DFT results

Compound & Space group & Theory & Mean atomic volume [Å3/atom] & observed \\
\hline
La2BaO4 & Cmcm, no. 63 & DFT (r2SCAN) & 18 & - \\
Co16SbO24Te7F16 & Pm, no. 6 & r²SCAN+U & 13 & - \\
CsTaF6 & R-3 & DFT (r2SCAN) & 18 & - \\
La2ZnO2Te2 & P42/nmc & r²SCANh & 24 & - \\
Ga2BeO4 & Cc, no. 9 & DFT (r2SCAN) & 11 & - \\
Mn8Sb16O33 & P1, no. 1 & r²SCAN+U & 16 & - \\
Al7Ni2Mn7 & Pmmm, no. 47 & DFT (r2SCAN) & 13 & - \\
Y6Hf12Ga4N9 & P-1 & DFT (r2SCAN) & 16 & - \\
SnFe6Sb & P-6m2, no. 187 & DFT (r2SCAN) & 14 & - \\
Zr5C4 & R-3m, no. 166 & DFT (r2SCAN) & 15 & - \\
PtFe2 & I41/amd, no. 141 & DFT (r2SCAN) & 13 & - \\
GaCoSc & Pnma, no. 62 & DFT-PBEsol & 15 & - \\
ZrHfScBa3O8F & Imma, no. 74 & hybrid DFT (HSE06) & 15 & - \\
MoWTi7Hf15O48 & Cmm2, no. 35 & r²SCANh & 12 & - \\
Zr2CO & R-3m & DFT (r2SCAN) & 13 & - \\
Pt3OsSb3As3Te2 & P1, no. 1 & r²SCAN+rVV10 & 21 & - \\
As2Se3 & Pna21, no. 33 & r²SCAN+D4 & 28 & As2Se3 (P21/c): volume = 25.93 Å³/atom (diffraction) \\
AlPbSbO6 & P312, no. 149 & r²SCAN+rVV10 & 13 & - \\
In3Y9N2 & P-3m1, no. 164 & r²SCAN+rVV10 & 24 & - \\
SnHg2Ag2Zr15 & P42/m, no. 84 & r²SCAN+rVV10 & 21 & - \\
HfSc5N5 & C2/m, no. 12 & r²SCAN+rVV10 & 12 & - \\
YBaHO2 & P3221, no. 154 & DFT (r2SCAN) & 17 & - \\
AlAg5Te4 & P-42m, no. 111 & r²SCAN+rVV10 & 27 & - \\
Hf24ThSi7O64 & P-42m, no. 111 & DFT (r2SCAN) & 11 & - \\
ZnCd15Se16S16 & R3, no. 146 & DFT (r2SCAN) & 23 & - \\
LaNb3O6 & P63/mcm & DFT (r2SCAN) & 14 & - \\
B4As2O9 & P3, no. 143 & DFT (r2SCAN) & 14 & - \\
ScAcGe & I4/mmm, no. 139 & DFT (r2SCAN) & 28 & - \\
WTeO6 & P21/c & r²SCAN+U & 12 & - \\
Ba3Pb2O7 & P42/mnm & DFT (r2SCAN) & 17 & - \\
FeGaAlSe4 & I-4 & DFT (r2SCAN) & 24 & - \\
Ta2HfN3 & P3112, no. 151 & DFT (r2SCAN) & 11 & - \\